DFT results

We ran an optimally tuned hybrid (PBE-based) on Ag2GaBS4 [#82] and found that its tuned fraction of short-range exact exchange is 27.4 % and its ⟨r²⟩ − ⟨r⟩² of the Wannier function used for tuning is 2.07 Å².

We ran r2SCAN+rVV10 on Tl2PtSe2 [Pbam] and found that its density is 9.84 g cm⁻³, its E_compound − E_competing phases is 13 meV/atom and its cohesive energy Ec is 3.68 eV per atom.

We ran r²SCAN on Mn3Ni2Al [#123] and found that its calculated band gap is 0.0 eV.

We ran GGA-PBE on Li5SbTe [#123] and found that its ΔEf is -0.8 eV per atom.

When Cs2CuInCl6 [#139] is calculated with r2SCAN+rVV10, the net magnetic moment μ is 0.0 μ_B/atom.

We ran GGA-PBE on Na2FeS2 [#72] and found that its net magnetic moment μ is 0.0 μ_B/atom.

We ran r²SCAN on SrEu2Cl6 [#164] (gap: HSE06, wavelength: 589, thickness: 500) and found that its calculated Kane parameter Ep for the transition across the lowest direct bandgap is 0.00 eV.

We ran PBEsol+DMFT at 600 K, paramagnetic on CrBO3 [#62] (double counting: following, kelvin: 600) and found that its Eg (DMFT, paramagnetic) is 2.5 eV, its max. long-lived local moment mz (DMFT, PM phase) is 3.0 μB and its highest DMFT-calculated instantaneous local moment along the quantization axis is 3.09 μB.

We ran r²SCAN on RbMnBr3 [#221] and found that its calculated direct gap Eg^dir is 3.57 eV.

When SiTe2 [C222] is calculated with rev-vdW-DF2, the density is 4.63 g cm⁻³. Measurements on SiTe2 (phase not stated) find a density of 4.39 g/cm³.

We ran r²SCAN on LiAg2O2 [#10] and found that its density is 5.08 g cm⁻³, its E_compound − E_competing phases is 123 meV/atom and its cohesive energy Ec is 3.23 eV per atom.

When Mo2C [Pbcn] is calculated with r²SCAN, the calculated band gap is 0.0 eV. As measured, Mo2C (Pbcn) has a band gap of 0 eV (a metal, no gap).